compound; symmetry; method; result; experiment
rhombohedral Mn3Ru3V2; #160; r2SCAN; "plasma frequency 2.85 eV; RMS Fermi velocity 2.63 ×10⁵ m/s; interconnect figure of merit ρλ 19.0 ×10⁻¹⁶ Ω m²; smallest principal plasma frequency 2.83 eV; maximum plasma energy ħω_p 2.91 eV; ρλ product along the best axis 18.6 ×10⁻¹⁶ Ω m²"; -
Hf2Zr; Cmcm; r2SCAN; "color coordinate L* 82; a* (CIELAB colour) -3; colour coordinate b* 1; CIE 1976 a,b chroma 3"; -
chalcopyrite copper indium sulfide; -; r2SCAN; conduction-band effective mass 0.10 m_e; electron mass = 0.16 m_e
monoclinic pertechnetyl fluoride (TcO3F); #14; r2SCAN+rVV10; "number of 4d electrons per technetium atom in filled states 4.2; Tc 4d-band center vs. VBM (occupied states) -4.36 eV; number of 2p electrons per oxygen atom in filled states 4.5; O 2p-band center vs. VBM (occupied states) -2.02 eV; number of 2p electrons per fluorine atom in filled states 5.6; F 2p-band center vs. VBM (occupied states) -3.09 eV"; -
hexagonal In2NiSc6; #189; r2SCAN; "size of the In NMR quadrupolar coupling CQ 330 MHz; position of the highest-frequency peak in the indium NQR spectrum 54.9 MHz"; -
trigonal In4O9Sc2; #165; r2SCAN; conduction-band effective mass 0.33 m_e; -
monoclinic PtYZn11; #12; r2SCAN; "density of states at the Fermi level with spin-orbit coupling 0.32 per eV per atom; E_coh (SOC) 2.27 eV per atom"; -
rhombohedral CrCs2O12Pu3; #166; r2SCAN; "calculated minimum direct band gap 0.59 eV; calculated electronic band gap Eg with SOC included 0.49 eV"; -
orthorhombic IrTi; #63; r2SCAN; "ħω_p (intraband, unscreened) 2.17 eV; lowest of the three principal unscreened plasma energies 0.88 eV; lowest plasmon frequency 13.08 eV; solar energy absorption of an opaque layer 43 %; light transmittance τv of a 10 nm layer 15 %; width of the energy range where the principal components of Re ε differ in sign 0.00 eV"; -
rhombohedral CrLi3Pu3S8; #166; HSE06; calculated electronic band gap 0.80 eV; -
K2Mn3Te4; Ibam; r2SCAN+rVV10; valence-band separation Ev1 − Ev2 within the VBM spin channel 0.00 eV; -
triclinic GaIn3Mg; #2; r2SCAN; "interband part of Im ε(ω) at a photon energy of 0.5 eV 195; interband part of Im ε(ω) at a photon energy of 0.75 eV 129; interband part of Im ε(ω) at a photon energy of 1 eV 81; interband part of Im ε(ω) at a photon energy of 1.25 eV 55; interband part of Im ε(ω) at a photon energy of 1.5 eV 42; interband part of Im ε(ω) at a photon energy of 2 eV 22"; -